Within GGA-PBE, SiC (carborundum) in P-6m2 is found to have a mean atomic volume of 9.2 Å3/atom. When SiC (R3m) is measured, the volume is 10.36 Å³/atom (diffraction). Within PBE+D3(BJ), ZrHf2S4Se2 in P3m1 (+1% biaxial strain in the (0001) plane) is found to have a conduction-band effective mass of 0.57 mₑ. Within TPSS, WMoP2As2 in Cm (remark: doubtful: it includes the strain energy of another functional's geometry) is found to have a formation enthalpy of -0.25 eV per atom. AlBNAs in P-6m2 (keeping the AlBNP lattice) was studied in PBE+D3, where its calculated bandgap energy equals 0.63 eV. Sc2PbHfO6 in R-3 (at 3 gigapascals) was studied in GGA-PBEsol, where its conduction-band effective mass equals 0.80 mₑ. Cd3SSeTe in Cc was studied in PBE+D3(BJ), where its conduction-band effective mass equals 0.08 mₑ. Hf3NbC2N2 in Cm (-3% strain applied along the [001] axis) was studied in GGA-PBE, where its a-axis length equals 10.78 angstrom, its lattice constant b equals 3.241 angstrom, its lattice constant c equals 5.411 angstrom, its ρ equals 12.11 g/cm^3, its average distance from each atom to its closest neighbor equals 2.227 angstrom and its smallest first-neighbour distance of niobium equals 2.183 angstrom. MgGeO2 in P4/nmm was studied in rVV10, where its conduction-band effective mass equals 0.43 mₑ. wurtzite SiGe in P63mc was studied in r²SCAN, where its calculated minimum direct band gap equals 0.783 eV. Within GGA-PBEsol, MgNiZn in Imma is found to have a mean atomic volume of 14.1 Å3/atom. Within GGA-PBEsol, a two-dimensional crystal of GeBiInS4 (remark: doubtful) is found to have an E_vac − E_VBM of 6.26 eV. Within HSE06@PBE, Zn4SSe3 in Cm is found to have a calculated bandgap energy of 2.55 eV. YAl4N5 in I4/m was studied in LDA, where its mean atomic volume equals 9.5 Å3/atom. W4Mo3 in Fmmm ((001) biaxial strain, ε = +0.5%) was studied in LAK, where its electronic density of states near the Fermi level (within about 0.2 eV) equals 0.436 states/eV per atom, its ΔE vs. the undeformed cell equals 1.138 meV per atom and its half-trace of the in-plane stress tensor (compression negative) equals 2.447 GPa. Within PBE+D3(BJ), SnGeF8 in C2/m is found to have a mean atomic volume of 13.3 Å3/atom. Within PET-OMat-S (machine-learned potential), Mn3Co2Ni in P4/mmm ((001) biaxial strain, ε = +0.8%) is found to have a ΔE vs. the undeformed cell of 1.080 meV per atom and a half-trace of the in-plane stress tensor (compression negative) of 1.825 GPa.